Calculated properties

revPBE+D3 predicts that La3Si2 (lanthanum silicide) (P4/mbm, #127) has a lattice constant a of 7.802 Å and a lattice constant c of 4.342 Å. As measured, it has a = 7.87, c = 4.5 Å. HSEsol predicts that fcc aluminium has a volume of 16.0 Å³ per atom. In experiments on it, the volume is 16.41 Å³/atom (diffraction). HSE06 hybrid DFT predicts that perovskite rubidium cobalt trifluoride has a calculated band gap of 5.12 eV. BEEF-vdW gives monocalcium dialuminate (C2/c, #15) a volume of 12.9 Å³ per atom. Experiment gives it a volume of 12.42 Å³/atom (295 K, diffraction). AM05 gives HoRh2 intermetallic (Fd-3m, #227) a volume of 16.9 Å³ per atom. In the lab, it shows a volume of 17.06 Å³/atom (diffraction). DD-r2SCANH with spin-orbit coupling gives B3 beryllium telluride (geometry optimized with r2SCAN) a calculated least direct gap of 4.47 eV. Experimentally, BeTe (F-43m) has a smallest direct gap of 4.1 eV (zinc blende, 300 K, optical reflection). AM05 predicts that K3Nb2AsSe11 (Cc, #9) has a volume of 28.8 Å³ per atom. When it is measured, the volume is 27.76 Å³/atom (diffraction). r2SCAN meta-GGA gives CsLu7S11 (cesium lutetium sulfide) (Cmce, #64) a volume of 25.4 Å³ per atom. In experiments on it, the volume is 25.13 Å³/atom (293 K, diffraction). DFT (PBEsol) gives copper(II) oxysulfate (C2/m, #12) a lattice constant a of 9.331 Å, a lattice constant b of 6.295 Å, a lattice constant c of 7.731 Å and a cell angle β of 122.95 degrees. Measurements on Cu2O(SO4) (C2/m) find a = 9.355, b = 6.312, c = 7.628 Å (monoclinic dolerophanite, C2/m setting, x-ray diffraction, on the paper's own axes). LAK predicts that cubic perovskite CsCaCl3 (Pm-3m) (on the r2SCAN+rVV10 structure) has a calculated band gap of 6.28 eV. r2SCAN meta-GGA predicts that L12 scandium trialuminide (Pm-3m, #221) has a bulk modulus of 94 GPa. Measurements on it find a bulk modulus of 99 GPa (L1_2, 298 K). vdW-DF-cx predicts that YNiC2 (Amm2) has a formation energy of -0.44 eV per atom.